We ran DFT-r2SCAN on spinel AlV2O4 (No. 227) (remark: the magnetic order is undecided) and found that its magnetic moment is 0.00 μB/atom.
When interstitial H in WMoS4 (P-6m2) is calculated with the study of a defect (r2SCAN+rVV10, against HSE06's band edges, with one trapped carrier's self-interaction removed), the defect's formation energy in mid-gap, under the growth that favours it is 2.09 eV.
When CdF2·H2O (P21) is calculated with r2SCAN+rVV10, the density is 4.59 g/cm³, the energy above competing phases is 17 meV/atom and the cohesive energy is 3.55 eV/atom.
When a (10-10)-oriented zirconium(III) nitride surface (No. 194) is calculated with DFT-r2SCAN, the work function is 3.11 eV. In the lab, ZrN (Fm-3m) shows a work function of 3.9 eV.
When MgNi8Zn11Ge4 (No. 8) is calculated with r2SCAN+rVV10, the density is 7.99 g/cm³, the energy above competing phases is 72 meV/atom, the cohesive energy is 3.34 eV/atom and the states at Fermi level is 0.29 per eV per atom.
When LaAcO2Te (No. 63) is calculated with DFT-HSE06, the calculated band gap is 1.19 eV.
When Cs2Ge2SiO7 (No. 2) is calculated with r2SCAN+rVV10, the calculated band gap is 3.63 eV.
We ran DFT-r2SCAN on HfNbSi (No. 139) and found that its density is 9.36 g/cm³, its energy above competing phases is 30 meV/atom, its cohesive energy is 6.56 eV/atom and its states at Fermi level is 0.45 per eV per atom.
When Ca4(SH)(OH)7 (No. 156) is calculated with r2SCAN+rVV10, the magnetic moment is 0.00 μB/atom.
When Mg4RuO5 (No. 12) is calculated with the study of doping limits (r2SCAN, against HSE06's band edges), the n-type doping limit below the conduction-band bottom is 3.43 eV.
We ran r2SCAN+rVV10 on AgCuGaBS4 (I-4) and found that its volume is 17.2 Å³/atom.
When a (11-20)-oriented α-diiron trioxide surface (No. 167) is calculated with r2SCAN+U+rVV10, the surface energy is 1.75 J/m2. In experiments on Fe2O3 (R-3c), the mean surface energy is 1.357 J/m².
We ran DD-RSH-CAM with spin-orbit coupling on HgSc2F6 (No. 227) and found that its calculated band gap is 6.56 eV.
We ran DFT-r2SCAN on Ti2Au2C (No. 164) and found that its density is 11.32 g/cm³, its energy above competing phases is 40 meV/atom, its cohesive energy is 5.39 eV/atom and its states at Fermi level is 0.44 per eV per atom.
When Hg9Zn11Se16S4 (I-4) is calculated with r2SCAN+rVV10, the binding energy of a hydrogen-like donor is 4.6 meV, the orbital radius of a hydrogen-like donor is 106.9 Å and the static permittivity that screens a point charge is 14.6.
When SrSnO2 (No. 59) is calculated with derived from HSE06, and from the study of doping limits (r2SCAN+rVV10, against HSE06's band edges), the span between the two doping limits is 1.16 eV.
We ran OFR2 on L10 NiPt (P4/mmm) and found that its magnetic moment is 0.53 μB/atom. Experiment gives Ni0.5Pt0.5 (alloy, Fm-3m) a saturation moment per atom of 0.22 μB (average moment per atom).
When the (0001) surface of Fe2Al5 (P63/mmc) is calculated with DFT-r2SCAN, the surface energy is 1.51 J/m2.
When a neutral missing Cd atom (v(Cd)) in Cd3I5 (No. 12) is calculated with r2SCAN+rVV10, the change of the net moment by a vacancy is 0.00 μB.
We ran DFT-r2SCAN on NiAs2O4 (No. 135) and found that its bulk modulus is 74 GPa.
When zinc-blende lithium fluoride (ion: Li, by: vacancy, directions: 3) is calculated with a learned potential (on structures that it relaxed and DFT didn't), the migration barrier for Li by vacancies in all three directions, by a learned potential is 0.40 eV.
We ran DFT-r2SCAN on RaAcS2 (No. 227) and found that its shear modulus is 31 GPa and its Young's modulus is 79 GPa.
When the (10-10) surface of RbBa2PBr2 (P63/mmc) is calculated with G₀W₀@r2SCAN, with the vacuum from r2SCAN, the ionisation energy by G0W0 is 3.27 eV and the electron affinity by G0W0 is 0.64 eV.
We ran DFT-r2SCAN on the (001) surface of Sr2PdO3 (Immm) and found that its surface energy is 0.73 J/m2.